Calculated properties

Task: estimate the r²SCAN result for Mg2Cu2GaAl (space group Cmcm, orthorhombic).
Answer: formation energy -0.22 eV per atom

Task: estimate the DFT code (r2SCAN, Freysoldt) result for threefold F beside Ti in polar HfO2 at Δμ(O) = −4.5 eV (remark: Fermi level 2 eV below the conduction edge).
Answer: defect formation energy -1.17 eV

Task: estimate the r²SCAN result for A15 Nb3Ir.
Answer: volume 17.1 Å3/atom
When it is measured, the volume is 16.92 Å³/atom (diffraction).

Q: What does VASP (PBEsol) give for zinc-doped GaP with a dopant concentration of 10^17.45 cm⁻³, annealed at 550 °C after growth at 550 °C, an anion share of 0.45 and a hydrogen partial pressure of 10^−1 bar (remark: an upper limit)?
A: The base-10 logarithm of the compensating charge per cubic centimeter is 12.

Task: estimate the r2SCAN+rVV10 result for MnI2 (space group P-3m1).
Answer: magnetization M 0.00 μ_B/atom

Q: What does r2SCAN+rVV10 give for MgSnI4 (space group P3m1, trigonal)?
A: The magnetization M is 0.00 μ_B/atom.

Q: What does HSE06 give for NaAg2TaSe4 (space group I-42m, tetragonal)?
A: The calculated smallest valence-to-conduction band separation at the same k-point is 2.93 eV.

Q: What does PBEsol give for the strained Pt/Co3/Re1/Pd1 heterostructure (ε = −2%)?
A: The combined strain energy of the magnetic and cap layers is 1.95 J/m².

Q: What does r2SCAN+rVV10 give for Li2TiCl6 (space group P-31m, trigonal)?
A: The crystal density is 2.41 g/cm3, the formation energy ΔEcp relative to the most competing phases is -3 meV/atom and the cohesion energy is 3.78 eV per atom.

Task: estimate the r2SCAN+rVV10 result for CsMgPt5Bi2 (space group P4/mmm, tetragonal).
Answer: magnetization M 0.00 μ_B/atom

Q: What does r²SCAN give for Si: the Si(001) surface with 1 B, 4 P and 1 H added, structure 4c5c32?
A: The energy change from the start is -4.18 eV.

Q: What does r2SCAN+rVV10 give for the (103) surface of YPd2P2 (space group I4/mmm)?
A: The E_surf is 1.13 J/m².